First-principles data

With r2SCAN, we obtain for Zr4Ta2SiC4 [C2/m, #12] (pressure: 2 GPa) an average volume per atom of 14.5 Å^3/atom.
Calculations on Fe3B [I-42m, #121] with MACE-MPA-0 (machine-learned potential) yield an average volume per atom of 9.7 Å^3/atom.
With PET-OMAD-S (machine-learned potential), we obtain for Cs2Hg2Te3 [C2/m, #12] (remark: doubtful: it relaxed to a cell whose proportions differ from the given one's by over 8%) an average volume per atom of 40.7 Å^3/atom.
With PBEsol, we obtain for Be8CoIrAl2 [P-4m2, #115] an average volume per atom of 9.1 Å^3/atom.
Calculations on PbHfSiO5 [C2/c, #15] (-1.5% (100) biaxial strain) with r2SCAN yield an average volume per atom of 13.2 Å^3/atom.
Calculations on BaCu2S2 [I4/mmm] (+1.5% uniaxial strain along [110]) with PBEsol yield an average volume per atom of 18.6 Å^3/atom. When unstrained BaCu2S2 (Pnma) is measured, the volume is 19.51 Å³/atom (diffraction).
With MACE-MPA-0 (machine-learned potential), we obtain for Sc3IrO6 [R-3, #148] an average volume per atom of 11.9 Å^3/atom.
Calculations on AgInSe2 [P4_2/m, #84] (under uniaxial strain of -1% in the [100] direction) with HSE06 yield an average volume per atom of 38.0 Å^3/atom. When unstrained AgInSe2 (I-42d) is measured, the volume is 27.00 Å³/atom (diffraction).
With PBEsol, we obtain for MgZr4N5 [Immm, #71] (+3% (001) biaxial strain) an average volume per atom of 12.1 Å^3/atom.
Calculations on HfSn2S3Se3 [R3, #146] with r2SCAN+rVV10 yield an average volume per atom of 24.8 Å^3/atom.
Calculations on Sc2S3 [Fddd, #70] (under uniaxial strain of -1.6% in the [001] direction) with SevenNet-l3i5 (machine-learned potential) yield an average volume per atom of 21.3 Å^3/atom.
Calculations on Y2ScZn6Al6 [Fmmm, #69] with PET-OMat-S (machine-learned potential) yield an average volume per atom of 18.2 Å^3/atom.
With PBEsol, we obtain for Li5SbO4 [C2/m] an average volume per atom of 11.1 Å^3/atom.
With HSE06, we obtain for chalcopyrite ZnGeAs2 [I-42d] an average volume per atom of 22.7 Å^3/atom. In the lab, ZnGeAs2 (I-42d) shows a volume of 22.40 Å³/atom (diffraction).
Calculations on OsIn3 [P4_2/mnm, #136] with HSE06 yield an average volume per atom of 22.6 Å^3/atom.
With r2SCAN+rVV10, we obtain for C12H16CdN2S8 [C2/m] (-0.8% biaxial strain in the (010) plane) an average volume per atom of 13.4 Å^3/atom.